Al2S3 (R-3) was studied in r²SCAN (remark: doubtful: two programs disagree under PBEsol), where its mean lattice thermal conductivity at 300 K equals 6.662 W/(m K), its lattice thermal conductivity across the c axis at 300 K equals 7.281 W/(m K) and its mean lattice thermal conductivity at 300 K with a single isotope of each element equals 6.680 W/(m K).
Al$_{3}$GaN$_{4}$ (Amm2, #38) (-1.5% biaxial strain in the (001) plane) was studied in r²SCAN, where its mean lattice thermal conductivity at 300 K equals 146.0 W/(m K) and its mean lattice thermal conductivity at 300 K with a single isotope of each element equals 153.7 W/(m K).
Within PET-OMat-S (machine-learned potential), wurtzite boron nitride (-3% uniaxial strain along [11-20]) is found to have a mean lattice thermal conductivity at 300 K of 723.1 W/(m K), a lattice thermal conductivity across the c axis at 300 K of 749.8 W/(m K), a lattice thermal conductivity along the c axis at 300 K of 669.6 W/(m K) and a mean lattice thermal conductivity at 300 K with a single isotope of each element of 1335 W/(m K). As measured, unstrained BN (cubic, F-43m) has a thermal conductivity of 6 W/(cm K) (300 K). As measured, unstrained BN (hexagonal, P63/mmc) has a thermal conductivity of 400 W/(m K) (in the basal plane) and a thermal conductivity of 1.7 W/(m K) (polycrystal, along c, 298 K, pyrolytic BN, textured).
antifluorite dipotassium oxide was studied in r²SCAN (remark: doubtful: two programs disagree under PBEsol), where its mean lattice thermal conductivity at 300 K equals 3.944 W/(m K) and its mean lattice thermal conductivity at 300 K with a single isotope of each element equals 3.958 W/(m K).
Within PET-MAD-S 1.6+D3(BJ) (machine-learned potential), beta-cristobalite silica (I$\bar{4}$2d, #122) is found to have a mean lattice thermal conductivity at 300 K of 12.54 W/(m K), a lattice thermal conductivity across the c axis at 300 K of 13.05 W/(m K), a lattice thermal conductivity along the c axis at 300 K of 11.51 W/(m K) and a mean lattice thermal conductivity at 300 K with a single isotope of each element of 12.56 W/(m K). As measured, SiO2 (amorphous, fused quartz) has a thermal conductivity of 1.34 W/(m K). As measured, SiO2 (low quartz, P3121) has a thermal conductivity of 10 W/(m K) (single crystal, along c, 298 K). As measured, SiO2 (α-quartz, P3121) has a thermal conductivity of 6.69 W/(m K) (single crystal, in the basal plane).
2H-CuGaO$_{2}$ (P6$_{3}$/mmc, #194) was studied in GGA-PBEsol, where its mean lattice thermal conductivity at 300 K equals 28.38 W/(m K), its lattice thermal conductivity across the c axis at 300 K equals 21.75 W/(m K), its lattice thermal conductivity along the c axis at 300 K equals 41.66 W/(m K) and its mean lattice thermal conductivity at 300 K with a single isotope of each element equals 28.92 W/(m K).
Within PET-OMat-S+D3(BJ) (machine-learned potential), GaAl2N3 (P4/nmm) (+2.4% biaxial strain in the (110) plane) is found to have a mean lattice thermal conductivity at 300 K of 10.90 W/(m K), a lattice thermal conductivity across the c axis at 300 K of 11.87 W/(m K), a lattice thermal conductivity along the c axis at 300 K of 8.964 W/(m K) and a mean lattice thermal conductivity at 300 K with a single isotope of each element of 10.95 W/(m K).
Within PET-OMat-S (machine-learned potential), Sn$_{4}$S$_{7}$Se (R3m, #160) (at 6 GPa) is found to have a mean lattice thermal conductivity at 300 K of 7.692 W/(m K), a lattice thermal conductivity across the c axis at 300 K of 7.415 W/(m K), a lattice thermal conductivity along the c axis at 300 K of 8.247 W/(m K) and a mean lattice thermal conductivity at 300 K with a single isotope of each element of 7.879 W/(m K).
Al$_{3}$P$_{2}$As (I$\bar{4}$m2, #119) (-0.5% biaxial strain in the (110) plane) was studied in PET-OMat-S (machine-learned potential), where its mean lattice thermal conductivity at 300 K equals 43.87 W/(m K), its lattice thermal conductivity across the c axis at 300 K equals 49.82 W/(m K), its lattice thermal conductivity along the c axis at 300 K equals 31.96 W/(m K) and its mean lattice thermal conductivity at 300 K with a single isotope of each element equals 43.87 W/(m K).
cubic zinc telluride (+1.5% shear strain between [110] and [001]) was studied in r²SCAN, where its mean lattice thermal conductivity at 300 K equals 19.73 W/(m K) and its mean lattice thermal conductivity at 300 K with a single isotope of each element equals 20.66 W/(m K). When unstrained ZnTe (F-43m) is measured, the thermal conductivity is 18 W/(m K) (300 K).
Within PET-OMat-S (machine-learned potential), AlB2N3 (Cmc21) is found to have a mean lattice thermal conductivity at 300 K of 99.25 W/(m K) and a mean lattice thermal conductivity at 300 K with a single isotope of each element of 103.9 W/(m K).
NbTaLi$_{2}$O$_{4}$ (P$\bar{3}$m1, #164) (2 + 2 superlattice) was studied in PET-OMat-S+D3(BJ) (machine-learned potential), where its mean lattice thermal conductivity at 300 K equals 19.17 W/(m K), its lattice thermal conductivity across the c axis at 300 K equals 27.33 W/(m K), its lattice thermal conductivity along the c axis at 300 K equals 2.863 W/(m K) and its mean lattice thermal conductivity at 300 K with a single isotope of each element equals 19.40 W/(m K).
GaAlN$_{2}$ (P4/nmm, #129) (4 + 4 superlattice) was studied in r²SCAN, where its mean lattice thermal conductivity at 300 K equals 14.04 W/(m K), its lattice thermal conductivity across the c axis at 300 K equals 14.63 W/(m K), its lattice thermal conductivity along the c axis at 300 K equals 12.85 W/(m K) and its mean lattice thermal conductivity at 300 K with a single isotope of each element equals 14.11 W/(m K).
Within PET-OMat-S (machine-learned potential), rock-salt GaN (Fm-3m) is found to have a mean lattice thermal conductivity at 300 K of 6.880 W/(m K) and a mean lattice thermal conductivity at 300 K with a single isotope of each element of 6.910 W/(m K). In experiments on GaN (P63mc), the thermal conductivity is 2 W/(cm K) (300 K).
Within r²SCAN, ZnHgCd$_{2}$Te$_{4}$ (R3m, #160) (remark: doubtful) is found to have a mean lattice thermal conductivity at 300 K of 1.717 W/(m K), a lattice thermal conductivity along the c axis at 300 K of 1.147 W/(m K) and a mean lattice thermal conductivity at 300 K with a single isotope of each element of 1.734 W/(m K).
Within r²SCAN, CdMgLi$_{2}$N$_{2}$ (R3m, #160) is found to have a mean lattice thermal conductivity at 300 K of 4.443 W/(m K), a lattice thermal conductivity across the c axis at 300 K of 4.272 W/(m K), a lattice thermal conductivity along the c axis at 300 K of 4.785 W/(m K) and a mean lattice thermal conductivity at 300 K with a single isotope of each element of 4.571 W/(m K).
Within GGA-PBEsol, 2H-cuprous aluminate (P6$_{3}$/mmc, #194) is found to have a mean lattice thermal conductivity at 300 K of 60.99 W/(m K), a lattice thermal conductivity across the c axis at 300 K of 54.20 W/(m K), a lattice thermal conductivity along the c axis at 300 K of 74.56 W/(m K) and a mean lattice thermal conductivity at 300 K with a single isotope of each element of 61.82 W/(m K). Experimentally, CuAlO2 (delafossite, R-3m) has a thermal conductivity of 3.5 W/(m K) (298 K, bulk material) and a thermal conductivity of 3.5 W/(m K) (298 K).
Ga2PN (P-4m2) was studied in PET-OMAD-S (machine-learned potential), where its mean lattice thermal conductivity at 300 K equals 46.74 W/(m K), its lattice thermal conductivity across the c axis at 300 K equals 48.28 W/(m K), its lattice thermal conductivity along the c axis at 300 K equals 43.66 W/(m K) and its mean lattice thermal conductivity at 300 K with a single isotope of each element equals 48.30 W/(m K).
Within PET-OMat-S+D3(BJ) (machine-learned potential), Al$_{3}$AsSb$_{2}$ (I$\bar{4}$m2, #119) (+1.5% uniaxial strain along [001]) is found to have a mean lattice thermal conductivity at 300 K of 28.57 W/(m K), a lattice thermal conductivity across the c axis at 300 K of 31.20 W/(m K) and a mean lattice thermal conductivity at 300 K with a single isotope of each element of 29.03 W/(m K).
Within r²SCAN+D3(BJ), beta-gallium(II) sulfide is found to have a mean lattice thermal conductivity at 300 K of 26.38 W/(m K), a lattice thermal conductivity across the c axis at 300 K of 38.66 W/(m K), a lattice thermal conductivity along the c axis at 300 K of 1.814 W/(m K) and a mean lattice thermal conductivity at 300 K with a single isotope of each element of 28.50 W/(m K). Measurements on it find a thermal conductivity of 10 W/(m K) (single crystal, in the basal plane, 295 K, steady-state heat flow).
Cd$_{2}$SeS (P3m1, #156) (4 + 4 superlattice) was studied in r²SCAN (remark: doubtful: the k-mesh, or the interpolation on it, may be too coarse), where its mean lattice thermal conductivity at 300 K equals 5.563 W/(m K), its lattice thermal conductivity across the c axis at 300 K equals 5.986 W/(m K), its lattice thermal conductivity along the c axis at 300 K equals 4.717 W/(m K) and its mean lattice thermal conductivity at 300 K with a single isotope of each element equals 5.711 W/(m K).
cubic boron arsenide (+2% uniaxial strain along [001]) was studied in PET-OMAD-S+D3(BJ) (machine-learned potential), where its mean lattice thermal conductivity at 300 K equals 671.9 W/(m K), its lattice thermal conductivity across the c axis at 300 K equals 665.3 W/(m K), its lattice thermal conductivity along the c axis at 300 K equals 685.2 W/(m K) and its mean lattice thermal conductivity at 300 K with a single isotope of each element equals 723.4 W/(m K). Experimentally, unstrained BAs (F-43m) has a thermal conductivity of 1200 W/(m K) (300 K). Experimentally, unstrained BAs (cubic, F-43m) has a thermal conductivity of 1300 W/(m K). Experimentally, unstrained BAs (zincblende, F-43m) has a thermal conductivity of 1260 W/(m K) (single crystal, 298 K, isotopically pure 10B, highest of many spots, time-domain thermoreflectance).
Within PET-OMat-S (machine-learned potential), OsSbS (P2$_{1}$/c, #14) is found to have a mean lattice thermal conductivity at 300 K of 25.20 W/(m K) and a mean lattice thermal conductivity at 300 K with a single isotope of each element of 25.93 W/(m K).
AlBNP (P3m1, #156) (-1% uniaxial strain along [1-100]) was studied in PET-MAD-S 1.6 (machine-learned potential), where its mean lattice thermal conductivity at 300 K equals 202.7 W/(m K), its lattice thermal conductivity across the c axis at 300 K equals 236.4 W/(m K), its lattice thermal conductivity along the c axis at 300 K equals 135.2 W/(m K) and its mean lattice thermal conductivity at 300 K with a single isotope of each element equals 207.7 W/(m K).
Within r²SCAN, MgZn3Se4 (P-43m) is found to have a mean lattice thermal conductivity at 300 K of 13.21 W/(m K) and a mean lattice thermal conductivity at 300 K with a single isotope of each element of 13.96 W/(m K).
Within PET-OMat-S (machine-learned potential), CuAu-I AlGaAs$_{2}$ (at 1 GPa) is found to have a mean lattice thermal conductivity at 300 K of 35.35 W/(m K), a lattice thermal conductivity across the c axis at 300 K of 36.22 W/(m K), a lattice thermal conductivity along the c axis at 300 K of 33.61 W/(m K) and a mean lattice thermal conductivity at 300 K with a single isotope of each element of 35.88 W/(m K). Experiment gives Al0.5Ga0.5As (alloy, F-43m) at ambient pressure a thermal conductivity of 11 W/(m K) (alloy).
Within GGA-PBEsol, BiSr$_{3}$Br$_{3}$ (Pm$\bar{3}$m, #221) (remark: doubtful: two programs disagree under PBEsol) is found to have a mean lattice thermal conductivity at 300 K of 1.423 W/(m K) and a mean lattice thermal conductivity at 300 K with a single isotope of each element of 1.427 W/(m K).
Within PET-OMAD-S+D3(BJ) (machine-learned potential), C40 chromium disilicide (-1.2% uniaxial strain along [0001]) is found to have a mean lattice thermal conductivity at 300 K of 30.57 W/(m K), a lattice thermal conductivity across the c axis at 300 K of 28.25 W/(m K), a lattice thermal conductivity along the c axis at 300 K of 35.22 W/(m K) and a mean lattice thermal conductivity at 300 K with a single isotope of each element of 31.98 W/(m K). When unstrained CrSi2 (P6222) is measured, the thermal conductivity is 6.28 W/(m K), the thermal conductivity is 10.5 W/(m K) (single crystal, in the basal plane, 300 K, less the electrons' part) and the thermal conductivity is 14.5 W/(m K) (single crystal, along c, 300 K, less the electrons' part).
Within r²SCAN, cubic barium fluoride is found to have a mean lattice thermal conductivity at 300 K of 8.163 W/(m K) and a mean lattice thermal conductivity at 300 K with a single isotope of each element of 8.186 W/(m K). Measurements on BaF2 (Fm-3m) find a thermal conductivity of 0.109 W/(cm K) (single crystal, 305 K).
lithium niobite (LiNbO$_{2}$) was studied in GGA-PBEsol, where its mean lattice thermal conductivity at 300 K equals 22.56 W/(m K), its lattice thermal conductivity across the c axis at 300 K equals 31.23 W/(m K), its lattice thermal conductivity along the c axis at 300 K equals 5.210 W/(m K) and its mean lattice thermal conductivity at 300 K with a single isotope of each element equals 22.94 W/(m K).
Within PET-OMat-S (machine-learned potential), Al4P3As (R3m) (-1% biaxial strain in the (0001) plane) is found to have a mean lattice thermal conductivity at 300 K of 46.05 W/(m K), a lattice thermal conductivity across the c axis at 300 K of 55.64 W/(m K) and a mean lattice thermal conductivity at 300 K with a single isotope of each element of 46.05 W/(m K).
Within r²SCAN, strontium zinc oxysulfide (P6$_{3}$mc, #186) is found to have a mean lattice thermal conductivity at 300 K of 5.665 W/(m K), a lattice thermal conductivity across the c axis at 300 K of 6.091 W/(m K), a lattice thermal conductivity along the c axis at 300 K of 4.811 W/(m K) and a mean lattice thermal conductivity at 300 K with a single isotope of each element of 5.767 W/(m K).